Simulation summary

B5H9 (I4mm, #107) by r2SCAN → bulk modulus B 4 GPa
perovskite CaNbO3 by PBEsol → bulk modulus B 176 GPa
SrSbF5 (Pbcm) by r2SCAN+rVV10 → bulk modulus B 46 GPa
TlBiSe2 (R-3m) by r2SCAN+rVV10 → bulk modulus B 43 GPa; vs experiment: bulk modulus = 35.1 GPa (powder, equation of state under pressure)
Eu2ZnGe3 (P6_3/mmc, #194) by r2SCAN → bulk modulus B 55 GPa
In4GeSb2Te (I-42m, #121) by r2SCAN → bulk modulus B 43 GPa
NiZn3 (I4/mmm, #139) by r2SCAN → bulk modulus B 134 GPa
SbSeI (Pnma, #62) by r2SCAN+rVV10 → bulk modulus B 21 GPa
RbNaCdO2 (C2/c, #15) by r2SCAN → bulk modulus B 53 GPa
Li4Fe3GaO8 (R-3m, #166) by r2SCAN → bulk modulus B 133 GPa
BaSrNI (R-3m, #166) by r2SCAN+rVV10 → bulk modulus B 44 GPa
Zr2MoIn (Fm-3m, #225) by r2SCAN → bulk modulus B 134 GPa
CeFe2Al10 (Cmcm) by r2SCAN → bulk modulus B 96 GPa
CaPb3Se4 (Cmmm, #65) by r2SCAN+rVV10 → bulk modulus B 54 GPa
Ba3Sr4O7 (Immm, #71) by r2SCAN → bulk modulus B 82 GPa
SiPN3 (Pmn2_1, #31) by r2SCAN+rVV10 → bulk modulus B 148 GPa